Computed values

BaPbHf2O6 (I4mm, #107) / DFT (PBEsol) / energy of formation -2.99 eV/atom
GaAl5PSb3As2 (Pm, #6) / PBE+D3 (remark: doubtful: it includes the strain energy of another functional's geometry) / energy of formation -0.29 eV/atom
InGaAlAs3 (P3m1) / DFT-LDA (remark: doubtful: it includes the strain energy of another functional's geometry) / energy of formation -0.30 eV/atom
ZrSnS2Se2 (Pm, #6), nanosheet, 1-layer / PET-MAD-S 1.6 (machine-learned potential) (remark: doubtful: it includes the strain energy of another functional's geometry) / energy of formation -1.02 eV/atom
Lu3GaO6 (R-3, #148) / r2SCAN meta-GGA / energy of formation -3.41 eV/atom
Al4AsPS3 (P-6m2, #187) / DFT (PBE) / energy of formation -0.45 eV/atom
Co2AgCu4 (C2/m, #12) / PET-OMat-S (machine-learned potential) / energy of formation 0.18 eV/atom
YAlSc4In2N8 (C2/m, #12) / r2SCAN meta-GGA / energy of formation -1.42 eV/atom
CoPtNi2Si4 (P21/m, #11) / DFT (PBE) / energy of formation -0.52 eV/atom
ordered HfTi2Si0.5Ge0.5O8 (I222, #23) / RPBE (remark: doubtful: it includes the strain energy of another functional's geometry) / energy of formation -2.72 eV/atom
PdNb2Se5S, nanosheet / DFT (PBEsol) / energy of formation -0.72 eV/atom
MnP-type CrP / r2SCAN meta-GGA (remark: doubtful: it includes the strain energy of another functional's geometry) / energy of formation -0.41 eV/atom; vs experiment: formation enthalpy -124.2 kJ/mol (298.15 K, chemical vapour transport equilibria)